* Sc$_{2}$InAl$_{2}$N$_{5}$ [Immm], -3% axial strain in the [100] direction: PBEsol mean atomic volume 10 Å^3/atom
* La$_{2}$MoN$_{2}$O$_{2}$ [P-6m2], under 10 GPa: PBEsol (remark: doubtful) electronic DOS in a window of about ±0.2 eV centered on the Fermi energy 0.306 states/eV per atom, electron spin polarization in an energy window around E$_{F}$ -23.43 %, maximum site-projected spin moment 0.872 Bohr magnetons
* RuCoNiSi$_{6}$ [P3m1]: PBEsol lattice parameter a 3.804 Å, unit-cell parameter c 9.599 Å, volumetric mass density 5.346 g/cm³, nearest-neighbor distance averaged over all atoms 2.312 Å, smallest first-neighbour distance of cobalt 2.257 Å, maximum first-shell Co–neighbour separation r$_{max}$ 2.338 Å
* Sn3GeSi2N8 [Pm], at 6 GPa: r2SCAN (remark: doubtful: the cell may not be fully relaxed) calculated smallest valence-to-conduction band gap at the same k-point 1.829 eV
* hexagonal tungstia [P6/mmm]: PBE calculated band gap 0.7 eV; vs experiment: WO3 (hexagonal, P6/mmm): optical gap 3.17 eV (nanostructure, hydrothermal nanosheet film grown with 20% ethanol, UV-Vis Tauc plot)
* Mg$_{2}$Cu$_{3}$O$_{5}$ [Imm2]: PBEsol electronic DOS in a window of about ±0.2 eV centered on the Fermi energy 0.388 states/eV per atom, electron spin polarization in an energy window around E$_{F}$ 5.51 %, maximum site-projected spin moment 0.546 Bohr magnetons
* ferroelectric lithium metatantalate [R3c], +2.4% (11-20) biaxial strain, out-of-plane dimension fixed: HSE06@PBE calculated band gap 5.5 eV; vs experiment: unstrained LiTaO3 (R3c): band gap 4.7 eV
* 2H-aluminum monophosphide, +2% [1-100] uniaxial strain, lateral dimensions fixed: GW (G0W0@PBE) calculated band gap 2.6 eV; vs experiment: unstrained AlP (F-43m): band gap 2.52 eV (0 K, indirect)
* SrCdAsBr [Pmm2]: TASK average electron effective mass 0.30 m_e
* SrCo$_{3}$O$_{4}$ [Pm-3m]: r2SCAN+rVV10 net magnetization 1.1 μB per atom
* HfWSi4 [P2/c]: MACE-MPA-0 (machine-learned potential) compression modulus 199 GPa
* TiSi$_{3}$O$_{8}$ [P-4m2], +1% axial strain in the [001] direction: r2SCAN lattice parameter a 5.354 Å, unit-cell parameter c 7.791 Å, volumetric mass density 1.934 g/cm³, nearest-neighbor distance averaged over all atoms 1.626 Å, smallest first-neighbour distance of titanium 1.789 Å, maximum first-shell Ti–neighbour separation r$_{max}$ 1.789 Å
* rhodochrosite (MnCO3) [R-3c], -3% biaxial strain in the (0001) plane: PET-OMat-S (machine-learned potential) mean atomic volume 10 Å^3/atom; vs experiment: unstrained MnCO3 (R-3c): volume 10.32 Å³/atom (diffraction)
* InGaTe$_{3}$ [C2/m]: PBEsol electronic DOS in a window of about ±0.2 eV centered on the Fermi energy 0.206 states/eV per atom
* Cu$_{3}$SbSe$_{4}$ [I-42m], +3% (001) biaxial strain: PBEsol mean atomic volume 23 Å^3/atom; vs experiment: unstrained Cu3SbSe4 (I-42m): volume 22.59 Å³/atom (diffraction)
* CoPd [Fd-3m]: PBE E$_{form}$ 0.1 eV/atom
* MgCd$_{2}$CoO$_{4}$ [R3m]: MS2 (remark: not the ground state) net magnetization 0.4 μB per atom
* ordered ZrSe$_{1.5}$S$_{1.5}$, two-dimensional crystal: PBE (remark: doubtful) ionization potential (IP) 5.8 eV
* MoTiS$_{4}$ [P-3m1], +3% (0001) biaxial strain: PBE+D3(BJ) lattice strain perpendicular to the (0001) planes -1.252 %
* SbBN$_{2}$ [Pmmn]: rev-vdW-DF2 mean atomic volume 12 Å^3/atom
* Nb3Ir [Pm-3n]: PBEsol (remark: doubtful: the k-mesh, or the interpolation on it, may be too coarse) electronic DOS in a window of about ±0.2 eV centered on the Fermi energy 0.654 states/eV per atom
* PtInAl [F-43m]: r2SCAN lowest zone-center optical phonon frequency (negative if imaginary) 163.6 cm^-1
* MgPb [Pmma], -1.5% (001) biaxial strain: PBEsol average v$_{F}$ 11.43 10⁵ m/s, strain energy 3.406 meV per atom, ⟨σ$_{∥}$⟩ (tension positive) -1.401 GPa
* TiNbCSi [R3m]: PET-OMat-S (machine-learned potential) compression modulus 165 GPa
* ordered Ge$_{0.1875}$Si$_{0.8125}$ [Pm]: PBE mean atomic volume 21 Å^3/atom
* ordered AlP$_{0.25}$As$_{0.75}$ [Cm], Cm configuration, 42% heteroatomic pairs: LDA mean atomic volume 22 Å^3/atom
* WVO4 [Pmma], +0.5% uniaxial strain along [100]: PBE maximum first-shell W–neighbour separation r$_{max}$ 1.994 Å, mean transverse strain ε$_{trans}$ -0.214 %
* Sc2InAlO6 [R3], at 4 GPa: WC mean atomic volume 11 Å^3/atom
* NbMn$_{2}$Al [Fm-3m]: SevenNet-l3i5 (machine-learned potential) (remark: without LO-TO splitting) highest-frequency Γ mode without LO–TO splitting 340 cm^-1
* Pb$_{2}$TiSnO$_{6}$ [I4/mmm]: HSE06 calculated band gap 3.8 eV
* Hf$_{2}$Ti$_{2}$AlN$_{3}$ [P-3m1], +1.5% (0001) biaxial strain: PBEsol lattice strain perpendicular to the (0001) planes -0.980 %
* LaH$_{2}$F [P6/mmm], -1% axial strain in the [11-20] direction: MS2 strain energy 0.657 meV per atom, uniaxial stress (+ tensile, − compressive) -1.024 GPa